MoPtSi (molybdenum platinum silicide) in Pnma, orthorhombic was studied in r2SCAN, where its B_0 equals 248 GPa.

Within r2SCAN, LiY2CuGe2 in P-6m2 is found to have a B_0 of 81 GPa.

Bi2B2O3Te3 in R32, rhombohedral was studied in r2SCAN+rVV10, where its B_0 equals 33 GPa.

TmNi2B2 (thulium nickel boride) in C2/c, monoclinic was studied in PBE, where its B_0 equals 164 GPa.

MnFeGaGe2 in P3m1 was studied in r2SCAN, where its B_0 equals 90 GPa.

Within r2SCAN+rVV10, K3Sc3Zr2O10 (potassium scandium zirconium oxide) in Cmcm, orthorhombic is found to have a B_0 of 82 GPa.

Within r2SCAN, BaNi2AsP in P4/nmm, tetragonal is found to have a B_0 of 75 GPa.

ThSnI (thorium tin iodide) in P4/nmm, tetragonal was studied in r2SCAN, where its B_0 equals 29 GPa.

CaPdPb intermetallic in Pnma, orthorhombic was studied in r2SCAN, where its B_0 equals 65 GPa.

PbCu2O2 (lead copper oxide) in C2/c, monoclinic was studied in r2SCAN, where its B_0 equals 59 GPa.

Within r2SCAN+rVV10, BaSbO2(OH)3 in P-1, triclinic is found to have a B_0 of 56 GPa.

V4IrPtB4 (vanadium iridium platinum boride) in Pmmm, orthorhombic (ISPIN = 1) was studied in r2SCAN, where its B_0 equals 268 GPa.

Within r2SCAN+rVV10, LiVO3 (lithium vanadium oxide) in C2/m, monoclinic is found to have a B_0 of 47 GPa.

Within r2SCAN, CsTl2Cl6 (cesium thallium chloride) in F-43m, cubic is found to have a B_0 of 17 GPa.

KIrS2 (potassium iridium sulfide) in P63/mmc, hexagonal was studied in r2SCAN+rVV10, where its B_0 equals 81 GPa.

Within r2SCAN, Sc3NiAl5 intermetallic in Imma, orthorhombic is found to have a B_0 of 104 GPa.

LaAu5Sb2 in R3 was studied in r2SCAN, where its B_0 equals 83 GPa.

Within r2SCAN+rVV10, CsNaLa2O4 (cesium sodium lanthanum oxide) in Pmc21, orthorhombic is found to have a B_0 of 41 GPa.

Within r2SCAN, NaMnP (sodium manganese phosphide) in P4/nmm, tetragonal is found to have a B_0 of 46 GPa.

low-cristobalite GaPO4 was studied in PBE, where its B_0 equals 19 GPa.

Within r2SCAN+U, CrO(OH) in Pmn21, orthorhombic is found to have a B_0 of 182 GPa. In experiments on it, the bulk modulus is 191 GPa (300 K, synchrotron X-ray diffraction to 6.2 GPa).

Within PBE, MoMn in Pm-3m is found to have a B_0 of 236 GPa.

Within r2SCAN, LiBaF3 (lithium barium fluoride) in Pm-3m, cubic is found to have a B_0 of 80 GPa. When it is measured, the bulk modulus is 75.9 GPa (powder, equation of state from high-pressure diffraction).

LiMgNi4Ge2 in P4/mmm was studied in r2SCAN, where its B_0 equals 145 GPa.

Within PBE, RuP4 (ruthenium phosphide) in C2/c, monoclinic is found to have a B_0 of 146 GPa.

Within r2SCAN, Ti2AgAu intermetallic in Pmm2, orthorhombic (ISPIN = 1) is found to have a B_0 of 139 GPa.

Within r2SCAN, HoThSe2 (holmium thorium selenide) in R-3m, rhombohedral is found to have a B_0 of 94 GPa.

Within r2SCAN, LaIr2As2 (lanthanum iridium arsenide) in P4/nmm, tetragonal is found to have a B_0 of 164 GPa.

Within r2SCAN, LaAu2Sb (lanthanum gold antimonide) in R-3m, rhombohedral (ISPIN = 1) is found to have a B_0 of 82 GPa.

Within PBE, SmNi2Zn intermetallic in Pmma, orthorhombic is found to have a B_0 of 86 GPa.

K4BaU3O12 (potassium barium uranium oxide) in Im-3m, cubic was studied in r2SCAN+rVV10, where its B_0 equals 103 GPa.

Within PBE, LaOsIrSi2 (lanthanum osmium iridium silicide) in I-4m2, tetragonal is found to have a B_0 of 145 GPa.